ZnHg2Cd2Se5 [I-4m2, No. 119] (+2% uniaxial strain along [001]) was studied in HSE06, where its atomic volume equals 28.1 Å³ per atom.
Within r²SCAN, CaSeF6 [C2/m, No. 12] (remark: doubtful: two programs disagree under PBEsol) is found to have a mean nearest-neighbour distance of 1.978 Å and a mean distance between the selenium site and the 6 closest atoms of 1.938 Å.
BiLi [R-3m, No. 166] was studied in LDA, where its atomic volume equals 22.6 Å³ per atom.
Within HISS, ScAsTe [P4/nmm, No. 129] is found to have an atomic volume of 22.0 Å³ per atom.
Within PBEsol, BiInTeSe [R3m] is found to have a density of 7.413 g/cm^3, a mean nearest-neighbour distance of 3.033 Å, a unit-cell edge length a of 4.362 Å, a unit-cell parameter c of 21.63 Å and a mean distance between the bismuth site and the 6 closest atoms of 3.069 Å.
D019 Co3Mo [P6_3/mmc, No. 194] was studied in PBEsol, where its density equals 10.22 g/cm^3, its mean nearest-neighbour distance equals 2.462 Å, its unit-cell edge length a equals 5.039 Å, its unit-cell parameter c equals 4.029 Å and its mean distance between the cobalt site and the 12 closest atoms equals 2.498 Å. In the lab, Co3Mo (P63/mmc) shows a = 5.125, c = 4.112 Å (diffraction).
Within r²SCAN, VNb3As4Te4 [C2, No. 5] (at 2 GPa) is found to have a net spin moment of 0.17 μB per atom.
Within SCAN, BaAl2Zr2O8 [P-3] (remark: doubtful: it includes the strain energy of another functional's geometry) is found to have a formation energy of -3.43 eV/atom.